Simulation summary

## MnB in Cmcm
GGA-PBEsol results
longest B–X distance (X = first-shell neighbor): 1.801 Å

## Pd5Pt4 in C2/m, monoclinic
r²SCAN results
D_calc: 16.05 g/cm3
average nearest-neighbour interatomic distance: 2.758 Å
cell parameter a: 8.724 Å
b lattice parameter: 3.920 Å
cell length c: 8.345 Å
β angle of the conventional unit cell: 107.8 deg

## LaCr2Si2 in I4/mmm, tetragonal, +1.6% [110] uniaxial strain
BEEF-vdW results
electronic DOS in a window of about ±0.2 eV centered on the Fermi energy: 0.563 states/eV per atom
maximum site-projected spin moment: 2.364 μ_B

## ZrRh in Pm-3m, cubic
DFT-LDA results
cell volume per atom: 16.8 Å3/atom
experimental value: volume = 17.89 Å³/atom (diffraction)